- CaTiSiO₅ (No. 15): DFT (LDA) a-axis lattice constant 6.478 Å, unit-cell edge length b 8.597 Å, c-axis length 6.956 Å, interaxial angle β 113.71 degrees
- brucite Mg(OH)₂, geometry: r2SCAN-rVV10: diffusion Monte Carlo cohesion energy 4.27 eV per atom; vs experiment: cohesive energy 2005.9 kJ/mol (298 K)
- CrB-type PrNi: MS2 a-axis lattice constant 3.802 Å, unit-cell edge length b 10.538 Å, c-axis length 4.258 Å; vs experiment: a = 3.831, b = 10.543, c = 4.369 Å (diffraction, on the paper's own axes)
- MgO (Fm-3m): PBE0 elastic constant C33 306 GPa, elastic constant C44 156 GPa, elastic constant C66 156 GPa; vs experiment: C44 148 GPa (single crystal, 298 K, adiabatic)
- cubic Mg₂Ge: RPBE polycrystalline shear modulus G 40.6 GPa, tensile modulus (isotropic) 94.6 GPa, polycrystalline Poisson's ratio ν 0.164, elastic constant C11 103 GPa, elastic constant C12 18.9 GPa, elastic constant C13 18.9 GPa; vs experiment: shear modulus 46.9 GPa (single crystal, isotropic average of measured single-crystal elastic constants), C11 117.9 GPa (sound velocities), C12 23 GPa (single crystal, 298 K, adiabatic)
- B11 ZrAg: revTPSS a-axis lattice constant 3.453 Å, c-axis length 6.556 Å; vs experiment: a = 3.47 Å (TiCu type (B11))
- CdSb-type ZnAs: DFT-PBEsol mean atomic volume 19.0 Å³/atom; vs experiment: volume 19.46 Å³/atom (100 K, diffraction)
- NbMn₂ Laves phase: DFT-PBE a-axis lattice constant 4.816 Å, c-axis length 7.922 Å; vs experiment: a = 4.88, c = 7.98 Å (C14 Laves, MgZn2-type, 100 K, single crystal XRD)